Calculations on a neutral Se-on-Bi antisite (site 3 of 3) in nevskite (BiSe) (36-atom simulation cell) with PBE+D4 yield a computed widest gap near the Fermi level of 0.211 eV and a computed gap between filled and empty levels of 0.000 eV.
With DFT-PBE, we obtain for a (001) film of GeO2 (~11 Å thick) a lattice constant a of 5.078 Å, a lattice constant b of 5.078 Å, a mean distance to the nearest neighbour of 1.739 Å and a height between the outermost atoms of 10.57 Å.
With DFT (LDA), we obtain for substitutional O on the N site (site 2 of 3) in orthorhombic Sc3InN4 (space group Fmmm, #69) (substitution level 1/16) a computed widest gap near the Fermi level of 0.716 eV and a computed gap between filled and empty levels of 0.000 eV.
With DFT-PBE, we obtain for the monoclinic SrLaI4 (001) surface (space group C2/c, #15) (d_slab = 6.2 Å) an ionization energy of 2.96 eV.
Calculations on the orthorhombic SrF2 (001) surface (space group Pnma, #62) (d_slab = 3.7 Å) with DFT-PBEsol yield a surface energy of 0.39 J/m2. Experimentally, SrF2 (fluorite, Fm-3m) has a surface energy of 0.42 J/m² (controlled cleavage).
With DFT (r2SCAN), we obtain for the cubic AlN (110) surface (space group F-43m, #216) (d_slab = 7.7 Å) a mean distance to the nearest neighbour of 1.836 Å, a distance between the film's outermost nuclei of 6.141 Å and a shortest distance between two atoms of 1.779 Å.
Calculations on monoclinic In3Ga2AlP6 (space group Cm, #8) with DFT (LDA) yield a computed widest gap near the Fermi level of 0.758 eV and a computed gap between filled and empty levels of 0.758 eV.
Calculations on the rhombohedral GaAl4As3Sb2 (11-20) surface (space group R3m, #160) (d_slab = 8.4 Å) with DFT (LDA) (remark: doubtful: it includes the strain energy of another functional's geometry) yield a surface energy of 0.75 J/m2.
Calculations on BaCa3Ti4O12 (space group Im-3m) with DFT-PBE (remark: doubtful: the cell and its end members may not have kept one structure) yield an energy of mixing from BaTiO3 and CaTiO3 in the Pm-3m structure of 8.183 meV/atom.
With SCAN, we obtain for the hexagonal Na3Sb (0001) surface (d_slab = 19.1 Å) (remark: doubtful: it includes the strain energy of another functional's geometry) a surface energy of 0.31 J/m2.
Calculations on the tetragonal KAlF4 (100) surface (space group I-4m2, #119) (d_slab = 14.6 Å) with DFT-PBE yield an ionization energy of 8.91 eV.
Calculations on a neutral Be vacancy defect in rhombohedral Be2Ir4GaAl (space group R-3m, #166) (32-atom simulation cell) with DFT (r2SCAN) yield a mean outward shift of the defect site's first shell of neighbours of -0.001 Å and a largest shift of a host atom of 0.051 Å.
Calculations on the (11-20) surface of KSr2AsI2 (space group P-6m2) (6.7 Å film) with PBEsol+D3(BJ) yield an electron affinity of 1.76 eV.
With DFT (r2SCAN), we obtain for a neutral N vacancy defect (site 4 of 4) in monoclinic Ge3Si3N8 (space group C2, #5) (28-atom simulation cell) a mean outward shift of the defect site's first shell of neighbours of -0.044 Å and a largest shift of a host atom of 0.112 Å.
With DFT-PBEsol, we obtain for a neutral N vacancy defect in delta′-NbN (36-atom simulation cell) a density of states within about 0.4 eV of the Fermi level of 0.296 states/eV per atom.
With DFT-PBEsol, we obtain for tetragonal VF2 (space group P42/mnm, #136) ((001) biaxial strain, ε∥ = +0.5%) a lattice constant a of 4.756 Å and a lattice constant c of 3.230 Å. Experiment gives unstrained VF2 (P42/mnm) a = 4.803, c = 3.235 Å (diffraction).